La7Pb3O2 in Cmmm / the Boltzmann equation for a metal (r2SCAN, scaled by Ziman's formula, with PBEsol's spin-orbit correction) / electrical resistivity due to phonon scattering at 77 K in the Ziman approximation, using r2SCAN with any correction for spin-orbit interaction: 14.96 uOhm cm
MgNiIn₄ in Cmcm, No. 63 / r2SCAN+rVV10 / net spin moment: 0.00 μ_B/atom
V₁₂CoGa₃ in Pmmm, No. 47 / r2SCAN / formation enthalpy: -0.21 eV per atom
CdBeSe₂ in I-42d, No. 122 / r2SCAN / formation enthalpy: -0.82 eV per atom
AgCd₂AlSe₄(102) surface in I-42m, No. 121 / r2SCAN+rVV10 / surface energy σ: 0.53 J/m^2
RbLiBeTe2 in I-4m2 / Meep, on r2SCAN+rVV10 with the gap of HSE06 / WGP extinction ratio at 365 nm: 2.8 dB / WGP transmission T (λ = 365 nm): 92 %
RaTa2O6 in Cmcm / r2SCAN / net spin moment: 0.00 μ_B/atom
SrAg₄Si₂ in Cmmm, No. 65 / r2SCAN / mass per unit volume: 7.04 g/cc / energy relative to the most stable decomposition products: 35 meV/atom / E_coh per atom: 3.42 eV per atom / Fermi-level density of states: 0.34 per eV per atom
Zr₂GeAs₃ in P-4m2, No. 115 / vdW-DF-cx / average volume per atom: 18.6 Å³/atom
Mn2Fe3In3 in Immm / r2SCAN / formation enthalpy: 0.15 eV per atom
ScMoO₂ in C2/c, No. 15 / Boltzmann equation in r2SCAN+U / proportion of κ_lat due to intermode phonon tunnelling at room temperature (Boltzmann transport, r²SCAN+U): 1.00 % / mean phonon Γ/ω at room temperature (r2SCAN+U BTE): 1.00 %
In₃S₄ in Fd-3m, No. 227 / r2SCAN / r2SCAN resistivity of a square wire of width 8 nm at room temperature, including any spin-orbit correction: 165.5 uOhm cm / Drude relaxation time at room temperature (r2SCAN, with any spin-orbit correction): 2.7 fs / electron-phonon resistivity at 77 K in the Ziman approximation: 27.90 uOhm cm / r²SCAN intraband plasma frequency with spin-orbit coupling correction, if any: 3.55 eV / d ln ρe-ph/dT at room temperature (r2SCAN, SOC-corrected where applicable): 0.352 % per K / maximum-to-minimum directional resistivity ratio from r2SCAN with any spin-orbit coupling correction: 1.00
MgPt₂Sn₂ in P-3m1, No. 164 / r2SCAN+rVV10 / ¹¹⁹Sn quadrupole splitting: 0.95 mm/s
ScZr₂N₃ in I4/mmm, No. 139 / r2SCAN / r2SCAN resistivity of a square wire of width 8 nm at room temperature, including any spin-orbit correction: 22.8 uOhm cm / Drude relaxation time at room temperature (r2SCAN, with any spin-orbit correction): 7.1 fs / electrical resistivity due to phonon scattering at 77 K in the Ziman approximation, using r2SCAN with any correction for spin-orbit interaction: 1.03 uOhm cm / r²SCAN intraband plasma frequency with spin-orbit coupling correction, if any: 6.97 eV / d ln ρe-ph/dT at room temperature (r2SCAN, SOC-corrected where applicable): 0.450 % per K / ratio of the resistivity along the least conductive direction to that along the most conductive: 1.32
Sc₃AsTe₂ in R-3m, No. 166, spin-orbit: if heavy / the bands' velocities (r2SCAN, with PBEsol's spin-orbit correction) / r²SCAN intraband plasma frequency with spin-orbit coupling correction, if any: 3.30 eV
Ta₂Cr₂C₃(001) surface in C2/m, No. 12 / r2SCAN / work function: 4.04 eV
beta-SnSe(010) surface / r2SCAN+rVV10 / ionisation energy: 4.42 eV [lab value: SnSe (orthorhombic (GeS-type, Pnma)): ionisation energy = 4.92 eV ((100) face, XPS secondary cut-off)]
half-Heusler CoMnTe / G0W0 from PBEsol / PBEsol+G0W0 quasiparticle lifetime of electrons 2 eV above the Fermi level: 4.3 fs / electron IMFP at 2 eV from PBEsol-based G0W0: 1.3 nm / electron IMFP at 5 eV from PBEsol-based G0W0: 0.8 nm / quasihole lifetime at 2 eV from one-shot GW on top of PBEsol: 2.9 fs / inelastic mean free path λh for holes at 2 eV from one-shot GW with a PBEsol starting point: 0.6 nm / λ_maj/λ_min for 2 eV electrons (G0W0/PBEsol): 7.3
Zn₄B₆O₁₂Se in I-43m, No. 217 / HSE06 / computed minimum direct band gap: 6.19 eV / computed Eg (with SOC): 6.13 eV [lab value: band gap = 4.42 eV (optical)]
chalcopyrite AgAlS2 in I-42d / Boltzmann equation in r2SCAN+rVV10 / coherence fraction κC/(κP + κC) at room temperature in vdW-corrected r2SCAN: 15.6 % / r2SCAN Boltzmann-transport lattice thermal conductivity anisotropy (highest/lowest direction) at room temperature: 1.13 / r2SCAN BTE phonon thermal conductivity κph in the direction of poorest heat conduction at room temperature: 1.00 W/(m K) / mean relative phonon linewidth at room temperature (dispersion-corrected r2SCAN): 4.2 % / average lattice thermal conductivity at room temperature from the Boltzmann transport equation with r2SCAN: 1.09 W/(m K)
Mg4ZnSe5 in P21, temperature: 300, grain: 20, mass of: Zn, mass: 24.3 / Boltzmann equation in the hybrid HSE06, with Zn's mass set to 24.3 / average lattice thermal conductivity at room temperature from the Boltzmann transport equation (HSE06, mass of one element changed): 15.44 W/(m K) / lattice thermal conductivity along the most conductive direction at room temperature from the Boltzmann transport equation (HSE06, atomic mass of one element changed): 16.63 W/(m K) / lattice thermal conductivity along the least conductive direction at room temperature (BTE, HSE06, atomic mass of one element changed): 14.57 W/(m K) / HSE06 BTE anisotropy factor of κ_lat (max/min over directions) at room temperature with the mass of one atomic species changed: 1.14 / directionally averaged lattice thermal conductivity of the isotopically pure crystal at room temperature from the Boltzmann transport equation using HSE06, with an altered atomic mass for one element: 16.41 W/(m K) / phonon ⟨Γ/ω⟩ at room temperature (HSE06, BTE, modified mass for one element): 0.83 %
Ga₂GeTe in I-42d, No. 122 / HSE06 / computed E_gap: 1.03 eV
YMoO3 in Pnma / HSE06, on the structure from r2SCAN+U+rVV10 / clamped-ion dielectric permittivity ε(∞): 5.32
YNb2O6 in C2/m / r2SCAN+rVV10 / net spin moment: 0.00 μ_B/atom
Cd2SnGeP4 in I-4 / r2SCAN+rVV10 / computed minimum direct band gap: 1.04 eV
Tm₂CdPb₃ in Cmmm, No. 65 / r2SCAN (remark: 4f moments left out) / net spin moment: 0.00 μ_B/atom
BaPdGe2 in Cmcm / r2SCAN / net spin moment: 0.00 μ_B/atom
ordered Ge₀.₅Si₀.₅S₂ in I-4, No. 82 / perturbation theory (r2SCAN) / high-frequency dielectric constant used as input to AMSET: 5.2
Ti8O13 in R-3 / r2SCAN+U+rVV10 / average volume per atom: 11.9 Å³/atom
Fe₅SiB₂(114) surface in I4/mcm, No. 140 / r2SCAN / surface energy σ: 2.48 J/m^2
Rb₂BaBr₄ in I-42d, No. 122 / r2SCAN+rVV10 / net spin moment: 0.00 μ_B/atom
SrAg₂ in Imma, No. 74 / r2SCAN / r2SCAN resistivity of a square wire of width 8 nm at room temperature, including any spin-orbit correction: 22.6 uOhm cm / electron mean free time in the Drude model at room temperature: 23.1 fs / electrical resistivity due to phonon scattering at 77 K in the Ziman approximation, using r2SCAN with any correction for spin-orbit interaction: 2.18 uOhm cm / ħω_p (r²SCAN): 4.56 eV / d ln ρe-ph/dT at room temperature (r2SCAN, SOC-corrected where applicable): 0.342 % per K / maximum-to-minimum directional resistivity ratio from r2SCAN with any spin-orbit coupling correction: 1.65